[r2SCAN+rVV10] Ba2SrI6 (Immm) (remark: without LO-TO splitting): maximum zone-center phonon frequency (no LO-TO splitting) = 98 cm⁻¹
[r2SCAN+rVV10] hexagonal Na3Sb (P63/mmc) (remark: without LO-TO splitting): maximum zone-center phonon frequency (no LO-TO splitting) = 206 cm⁻¹
[r2SCAN+rVV10] tetragonal BiInLi2Te4 (I-42m, tetragonal) (remark: without LO-TO splitting): maximum zone-center phonon frequency (no LO-TO splitting) = 246 cm⁻¹
[r2SCAN+rVV10] monoclinic Br5NaPb2 (C2/c, monoclinic) (remark: without LO-TO splitting): maximum zone-center phonon frequency (no LO-TO splitting) = 201 cm⁻¹
[r2SCAN+rVV10] orthorhombic CaLiSb (Pnma, orthorhombic) (remark: without LO-TO splitting): maximum zone-center phonon frequency (no LO-TO splitting) = 369 cm⁻¹
[r2SCAN+rVV10] tetragonal CsTe2Tl (I-4m2, tetragonal) (remark: without LO-TO splitting): maximum zone-center phonon frequency (no LO-TO splitting) = 140 cm⁻¹
[r²SCAN] tetragonal Ba2CsNb3O10 (P4/mmm, tetragonal) (remark: without LO-TO splitting): maximum zone-center phonon frequency (no LO-TO splitting) = 951 cm⁻¹
[r2SCAN+rVV10] triclinic B23Bi8GaS48 (P1, triclinic) (remark: without LO-TO splitting): maximum zone-center phonon frequency (no LO-TO splitting) = 984 cm⁻¹
[r²SCAN] defect chalcopyrite cadmium aluminum sulfide (remark: without LO-TO splitting): maximum zone-center phonon frequency (no LO-TO splitting) = 450 cm⁻¹; vs experiment: highest zone-centre phonon = 449 cm⁻¹ (single crystal, Raman scattering)
[r²SCAN] orthorhombic O6SmTaTi (Pna2_1, orthorhombic) (remark: without LO-TO splitting): maximum zone-center phonon frequency (no LO-TO splitting) = 857 cm⁻¹
[r²SCAN] orthorhombic As4Be3K2Si (C222, orthorhombic) (remark: without LO-TO splitting): maximum zone-center phonon frequency (no LO-TO splitting) = 531 cm⁻¹
[r²SCAN] trigonal PdS6Zr3 (P31m, trigonal) (remark: without LO-TO splitting): maximum zone-center phonon frequency (no LO-TO splitting) = 393 cm⁻¹